Calculated properties

Q: What does r2SCAN meta-GGA give for ZrTi3Co4Ni4Zn4 (space group I222)?
A: The volume is 12.5 Å³/atom.

Q: What does DFT (PBEsol) give for Mn₆BSiGe (space group P6̄)?
A: The volume is 10.7 Å³/atom.

Task: estimate the r2SCAN meta-GGA result for Au₂Ag (space group Cmcm).
Answer: volume 17.4 Å³/atom

Task: estimate the PET-OMAD-S (machine-learned potential) result for Sn6Se5 (space group C2/m).
Answer: volume 26.1 Å³/atom

Task: estimate the EAM (force field) result for Pt₄Pd₃Al (space group Fmmm).
Answer: volume 14.8 Å³/atom

Q: What does PET-OMat-S+D3(BJ) (machine-learned potential) give for K₂MgSnTe₄ (space group I4̄2m)?
A: The volume is 32.9 Å³/atom.

Task: estimate the HSE06 hybrid DFT result for TaMoC₂ (space group P2).
Answer: volume 10.7 Å³/atom

Task: estimate the r2SCAN meta-GGA result for LaAg₂Al₂ (space group I4/mmm).
Answer: volume 21.5 Å³/atom

Q: What does MACE-MPA-0 (machine-learned potential) give for La₃Y₂ScO₆ (space group C2/m)?
A: The volume is 20.8 Å³/atom.

Task: estimate the MACE-MPA-0 (machine-learned potential) result for Ta₄AlSi (space group I422).
Answer: volume 16.8 Å³/atom

Task: estimate the r2SCAN meta-GGA result for MgHf₂Ni₂ (space group P4/mbm).
Answer: volume 16.7 Å³/atom

Task: estimate the PET-OMat-S (machine-learned potential) result for Ba4H4Se4I3Br (space group Cm).
Answer: volume 36.1 Å³/atom

Q: What does bond-order (force field) give for Zn₅Cd₃Te₈ (space group P1)?
A: The volume is 37.0 Å³/atom.

Q: What does MACE-MPA-0 (machine-learned potential) give for CoPt (space group P3̄m1)?
A: The volume is 13.8 Å³/atom.
Experiment gives CoPt (P4/mmm) a volume of 13.34 Å³/atom (diffraction).

Q: What does PET-OMat-S+D3(BJ) (machine-learned potential) give for Ca₃CoMnO₆ (space group R3̄c)?
A: The volume is 11.6 Å³/atom.
When it is measured, the volume is 11.58 Å³/atom (diffraction).

Q: What does r2SCAN meta-GGA give for V9Mo2 (space group C2/m)?
A: The volume is 13.7 Å³/atom.